DFT results

Within PBE, YGaO3 [C2/m] is found to have a hole mass (harmonic mean over directions) of 2.487 m_e. Within PBE, AlIn6Sb7 [No. 8] (lattice fixed to that of Ga6AlSb7) is found to have an electron effective mass of 0.04 m_e. In the lab, Rb (Im-3m) shows a volume of 88.56 Å³/atom (90 K, diffraction). Within PET-OMAD-S (machine-learned potential), Rb [Im-3m] is found to have a volume of 84.5 Å³/atom. Al3GaIn2N6 [No. 8] (uniaxial strain ε = -1.6% along [010]) was studied in PBE0@PBE, where its computed band gap equals 3.27 eV. TiHfSr2O6 [No. 123] (uniaxial strain ε = +1% along [100]) was studied in PBEsol, where its energy relative to the unstrained cell equals 0.966 meV/atom and its uniaxial stress, positive in tension equals 2.568 GPa. Within PBEsol, ZnCd5S6 [No. 146] is found to have a volume of 23.8 Å³/atom. As measured, unstrained HfO2 (P21/c) has a highest zone-centre phonon of 773 cm⁻¹ (Raman scattering). Within r2SCAN, t-HfO2 (uniaxial strain ε = -1.6% along [100]) (remark: without LO-TO splitting) is found to have a highest zone-center phonon of 687 cm-1. AgSn2 [Fm-3m] was studied in PBEsol (remark: doubtful), where its mean Fermi velocity equals 10.50 10⁵ m/s. Within PBEsol, CoMnK2F6 [No. 123] (remark: not the ground state; without LO-TO splitting) is found to have a highest zone-center phonon of 434 cm-1. As measured, ZnSe (phase not stated) has an electron mass of 0.16 m_e (4.2 K, photoluminescence). Within r²SCAN+D3(BJ), hexagonal ZnSe is found to have an electron effective mass of 0.13 m_e. ZrHfO4 [No. 88] was studied in PBEsol (remark: without LO-TO splitting), where its highest zone-center phonon equals 694 cm-1. Within PET-OMat-S (machine-learned potential), Pb2Ru3La [No. 191] (remark: without LO-TO splitting) is found to have a highest zone-center phonon of 219 cm-1. A sheet of GeSb2S4 (-1.2% uniaxial strain in its plane, at right angles to a shortest lattice vector) was studied in LDA (remark: doubtful), where its electron affinity equals 5.21 eV. Within PBEsol, Mn2OSe [No. 166] (15 GPa) is found to have a change in volume of -11.04 %. A 2D form of InSbTe2Se was studied in HSE06, where its computed band gap equals 0.74 eV. Within PBE, half-Heusler BiPdY [No. 216] (uniaxial strain ε = +1% along [110]) is found to have a lowest optical phonon at the zone centre (negative if imaginary) of 119.2 cm⁻¹. GaAuCa2O4 [No. 123] was studied in PBE, where its formation energy equals -1.68 eV/atom. Within r2SCAN, CoCdO2 [No. 115] (remark: not the ground state) is found to have a density of states within about 0.2 eV of the Fermi level of 0.166 states/eV per atom, a mean Fermi velocity of 2.235 10⁵ m/s, a spin polarisation near the Fermi level of -81.17 % and a largest spin moment on one atom of 2.649 μB. Within PBE, Mn2ScYO6 [No. 164] (remark: not the ground state) is found to have a magnetic moment of 0.80 μB/atom. SnMoTe4 [P2/m] was studied in r²SCAN+rVV10, where its mean distance from the Sn site to its 6 nearest neighbours equals 2.997 Å. In the lab, unstrained HfTe2 (P-3m1) shows a = 3.951, c = 6.658 Å. Within PBE+D3(BJ), HfTe2 [P-3m1] (+3.6% biaxial strain in the (0001) plane) is found to have a lattice constant a of 4.023 Å, a lattice constant c of 6.449 Å, a density of 7.967 g/cm³, a mean distance to the nearest neighbour of 2.895 Å, a shortest distance from Hf to its first shell of neighbours of 2.895 Å and a longest distance from Hf to its first shell of neighbours of 2.895 Å. Within PET-OMat-S (machine-learned potential), NiPdCoMn3 [No. 99] is found to have a shear modulus (Hill average) of 54.33 GPa, a Young's modulus (Hill average) of 146.4 GPa, an elastic constant C11 of 193.2 GPa, an elastic constant C12 of 119.7 GPa, an elastic constant C13 of 158.4 GPa and an elastic constant C33 of 213.0 GPa. A sheet of SnGeSSe (-1% uniaxial strain along a shortest lattice vector) was studied in HSE06@PBE, where its computed smallest direct gap equals 1.580 eV. Al2TeSe [R3m] was studied in vdW-DF-C09, where its hole mass (harmonic mean over directions) equals 0.313 m_e, its shear modulus (Hill average) equals 14.73 GPa, its Young's modulus (Hill average) equals 37.72 GPa, its elastic constant C11 equals 81.96 GPa and its elastic constant C12 equals 23.15 GPa.